DFT results

We ran GGA-PBE on the (001) surface of beta-FeB in Pnma (5.9 Å film) and found that its electronic density of states near the Fermi level (within about 0.2 eV) is 0.607 states/eV per atom, its spin polarization P close to the Fermi level is -48.74 % and its maximum spin magnetic moment on a single atom is 1.960 μ_B.

We ran HSE on a two-dimensional structure of rhombohedral GeSb2Se2Te2 in R3m, No. 160 (N = 2 layers) (remark: doubtful) and found that its electron affinity is 5.59 eV.

We ran GGA-PBEsol on tetragonal Sr2TiNbO6 in P4/mmm, No. 123 and found that its formation energy from the elements is -3.11 eV/atom.

When an Al_Ge center (next to 5 Si, 2 Ta and 3 W) in orthorhombic TaWGe2Si2 in Amm2, No. 38 (on 1 of 12 sublattice sites) is calculated with GGA-PBE, the electronic density of states near the Fermi level (within about 0.4 eV) is 0.275 states/eV per atom.

We ran GGA-PBE on a Zn_Ga center (site 2 of 2) in cadmium thiogallate (CdGa2S4) (on 1 of 10 sublattice sites) and found that its length of lattice vector a is 5.642 Å, its c is 10.43 Å, its mean dopant–neighbour distance over the 4 closest atoms is 2.348 Å and its change in cell volume per atom is -0.050 %.

We ran r²SCAN+rVV10 on Cu substituting for Ni in MnNiTi2O6 in R3 (1 in 4) (remark: doubtful: it includes the strain energy of another functional's geometry) and found that its substitution energy is 1.28 eV.

When a (100) slab of tetragonal In2GaN3 in I-4m2, No. 119 (5.2 Å thick layer) is calculated with SCAN, the ionization energy is 5.38 eV.

We ran PBE+U on Li2HfVO4 in P4/mmm and found that its electronic density of states near the Fermi level (within about 0.4 eV) is 0.131 states/eV per atom, its spin polarization P close to the Fermi level is 55.32 % and its maximum spin magnetic moment on a single atom is 2.336 μ_B.

When a (110) slab of tetragonal YVO4 in I41/amd, No. 141 (10.1 Å thick layer) is calculated with revPBE, the electron affinity is 4.59 eV.

We ran GGA-PBE on a (11-20) slab of trigonal ordered Si0.5Sn0.5 in P3m1, No. 156 (8.5 Å layer with hydrogen surface passivation) and found that its electron affinity is 3.32 eV.

When orthorhombic Fe4Cu2PtNi in Amm2, No. 38 is calculated with GGA-PBEsol, the electronic density of states near the Fermi level (within about 0.4 eV) is 0.828 states/eV per atom, the spin polarization P close to the Fermi level is -41.90 %, the maximum spin magnetic moment on a single atom is 2.603 μ_B and the E_mix (ref. Fe6PtNi and Cu6PtNi, both P-6m2) is 4.691 meV/atom.

When a (010) slab of fergusonite YNbO4 in C2/c, No. 15 (10.9 Å thick layer) is calculated with r²SCAN, the surface energy per unit area is 1.30 J m⁻².

We ran GGA-PBEsol on a Cr_Mn center in cubic MnS in Fm-3m, No. 225 (x_Cr = 12.5%) (remark: not the ground state) and found that its length of lattice vector a is 4.941 Å, its mean dopant–neighbour distance over the 6 closest atoms is 2.439 Å and its change in cell volume per atom is -0.581 %.

We ran r²SCAN+D3(BJ) on a (100) film of BaAl4 (about 9 Å thick) and found that its theoretical band gap is 0.00 eV.

We ran PET-OMat-S (machine-learned potential) on a neutral Vac_Zn center in zinc blende ZnS (S-rich case, periodic cell with 32 atoms) and found that its ΔEf is 2.55 eV.

When a Cd_Al center in tetragonal CuZn2AlSe4 in I-42m, No. 121 (on 1 of 4 sublattice sites) is calculated with PBEsol+D3(BJ) (remark: doubtful: it includes the strain energy of another functional's geometry), the substitution energy is 1.64 eV.

We ran PBE+D3(BJ) on orthorhombic CuAl4 in Immm, No. 71 and found that its electronic density of states near the Fermi level (within about 0.4 eV) is 0.402 states/eV per atom.

When a two-dimensional structure of rhombohedral ordered In0.5Ga0.5Se in R3m, No. 160 (N = 2 layers) is calculated with PBE+D3(BJ) (remark: doubtful), the electron affinity is 4.36 eV.

When AlGaP2O8 in C2 is calculated with HSE (remark: doubtful: it includes the strain energy of another functional's geometry), the E_mix (ref. GaPO4 and AlPO4, both C2221) is 0.143 meV/atom.

When the (100) surface of orthorhombic NiGe in Pnma (5.4 Å film) is calculated with GGA-PBE (remark: doubtful), the electronic density of states near the Fermi level (within about 0.2 eV) is 0.666 states/eV per atom.

We ran MACE-MPA-0 (machine-learned potential) on a neutral Vac_S center in hexagonal TaMoS2Se2 in P-6m2, No. 187 (relative to the pure elements, supercell of 24 atoms) (remark: doubtful: it includes the strain energy of another functional's geometry) and found that its ΔEf is 2.51 eV.

We ran HSE on trigonal ordered In0.5Al0.5N in P3m1, No. 156 and found that its theoretical largest gap near EF is 1.672 eV and its theoretical energy separation between the highest filled and lowest empty states is 1.672 eV. In experiments on In0.5Al0.5N (alloy, wurtzite, P63mc), the optical gap is 2.56 eV (film, sputtered on sapphire, degenerate n-type 10^20-10^21 cm-3, Burstein-Moss shifted).

When a neutral Vac_C center in antiperovskite Sc3AlC (40-site supercell) is calculated with vdW-DF-C09, the electronic density of states near the Fermi level (within about 0.4 eV) is 0.377 states/eV per atom.

When trigonal VS2 in P-3m1, No. 164 is calculated with PW91, the electronic density of states near the Fermi level (within about 0.2 eV) is 0.686 states/eV per atom and the mean Fermi velocity ⟨vF⟩ is 3.402 10⁵ m/s.

When a Mg_In center in monoclinic ordered Ga0.75In0.25Sb in Cm, No. 8 (on 1 of 4 sublattice sites) is calculated with GGA-PBE, the length of lattice vector a is 16.62 Å, the b-axis length is 4.403 Å, the c is 7.751 Å, the mean dopant–neighbour distance over the 4 closest atoms is 2.772 Å and the change in cell volume per atom is -0.602 %.

We ran MACE-MPA-0+D3(BJ) (machine-learned potential) on Ti2SiGeN4O2 in P1 and found that its Voigt–Reuss–Hill shear modulus is 32.58 GPa, its aggregate Young's modulus Y (VRH) is 81.10 GPa, its maximum zone-centre vibrational frequency of the computational cell is 799.8 1/cm, its E_mix (ref. TiGeN2O and TiSiN2O, both Cc) is 11.29 meV/atom, its Poisson's ratio (Hill) is 0.245 and its polycrystalline P-wave velocity is 5.475 km s⁻¹.

When a Cu_Ni center (site 1 of 3) in orthorhombic Fe3PdPt3Ni5 in Pmmm, No. 47 (x_Cu = 20%) is calculated with GGA-PBEsol, the length of lattice vector a is 3.672 Å, the b-axis length is 3.737 Å, the c is 10.85 Å, the mean dopant–neighbour distance over the 12 closest atoms is 2.561 Å and the change in cell volume per atom is 0.681 %.

When tetragonal RbKNb2O6 in P4/mmm, No. 123 is calculated with r²SCAN+rVV10, the cell volume per atom is 12.9 Å³/atom.

We ran rVV10 on trigonal NbWSe3Te in P3m1, No. 156 and found that its formation energy from the elements is -0.48 eV/atom.

We ran revPBE on monoclinic LiNbO3 in C2/m, No. 12 and found that its cell volume per atom is 13.0 Å³/atom. Experiment gives LiNbO3 (R3c) a volume of 10.62 Å³/atom (293 K, diffraction).

We ran GGA-PBEsol on tetragonal W2Mo in I4/mmm, No. 139 and found that its length of lattice vector a is 3.143 Å and its c is 9.440 Å.

When a Si_Ge center (next to 3 Ag and 6 Y) in trigonal YAgGe in P31m, No. 157 (on 1 of 9 sublattice sites) is calculated with r²SCAN, the electronic density of states near the Fermi level (within about 0.4 eV) is 0.142 states/eV per atom.